Calculated properties

GaSe in P-6m2 / DFT-HSE06 / computed minimum vertical gap between the valence and conduction bands 1.85 eV / computed band-gap energy (incl. SOC) 1.83 eV [measured: smallest direct gap 2.03 eV (ε, single crystal, optical absorption), band gap 2.0 eV (300 K)]
Ba3MgAu5 in No. 59 / DFT-r2SCAN / shear modulus μ 16 GPa / modulus of elasticity 44 GPa
K2InAlSe4 in No. 121 / r2SCAN+rVV10 / heat of formation -1.21 eV atom⁻¹
FeGa5 in I4/mcm, (001) surface / DFT-r2SCAN / surface energy γ 0.97 J/m²
MgHf7O6N6 in No. 205 / r2SCAN, without spin-orbit coupling, averaged at 300 K, over all directions / ⟨m_h*⟩ 1.98 m₀
(320) MgBeTe2 surface in No. 33 / DFT-r2SCAN / surface energy γ 0.34 J/m²
Ca2HgAl in No. 225 / DFT-r2SCAN / heat of formation -0.39 eV atom⁻¹
Ti4RuSe8 in No. 164 / DFT-r2SCAN / mass density 5.80 g/cc / formation energy with respect to competing phases 35 meV/atom / cohesive energy (E_coh) 4.64 eV atom⁻¹ / DOS at the Fermi level 0.50 per eV per atom
LiCu3Rh6O12 in P-31m / DFT-r2SCAN / heat of formation -0.91 eV atom⁻¹
In3GaO6 in No. 148 / DFT-HSE06 / computed band gap E_g 3.00 eV
CuMg7Zn8Be15AlTe32 in No. 111 / DFT-HSE06 / computed band gap E_g 2.84 eV
CaLu2ZrTe6 in No. 12 / r2SCAN+rVV10 / shear modulus μ 20 GPa / modulus of elasticity 50 GPa
MgCd4Te5 in No. 119 / a fit to the RPA's screening (on r2SCAN's bands) / screening wave vector 1.12 Å⁻¹
CuSiAsS in No. 156 / DFT-HSE06 / computed band gap E_g 1.01 eV
Ba2GeN2 in No. 135 / DFT-r2SCAN / incompressibility 52 GPa
Lu6CoV5O24 in I-4 / r2SCAN+U / mass density 7.12 g/cc / formation energy with respect to competing phases 64 meV/atom
MgCr9Te10 in No. 164 / DFT-r2SCAN / maximum magnetic moment on an individual atom 3.86 μB / saturation magnetisation μ_0M_s 0.87 T / unsigned degree of spin polarisation at E_F 100 % / energy gain of the FM state over the most stable alternative spin configuration 7 meV per magnetic atom
UOCl4 in No. 87 / DFT-r2SCAN / computed minimum vertical gap between the valence and conduction bands 1.74 eV / computed band-gap energy (incl. SOC) 1.40 eV
(100) Zr3Ni4Sn3 surface in No. 119, spin-paired calculation / DFT-r2SCAN / surface energy γ 1.78 J/m²
ScIn3O6 in No. 148, point defect H_i / the study of a defect (r2SCAN, against HSE06's band edges) / defect formation enthalpy at mid-gap E_F under the growth conditions most favourable to the defect -0.18 eV
KNaIn2S4 in No. 166 / DFT-HSE06 / computed band gap E_g 2.95 eV
Be2Ge2SbAs3 in No. 5 / DFT-r2SCAN / average volume per atom 21.1 A^3/atom
SrNd2O4 in No. 62 / DFT-HSE06 (remark: 4f levels left out) / computed band gap E_g 4.75 eV
Al2OSe2 in R-3m / rev-vdW-DF2 / mass density 3.43 g/cc / formation energy with respect to competing phases 109 meV/atom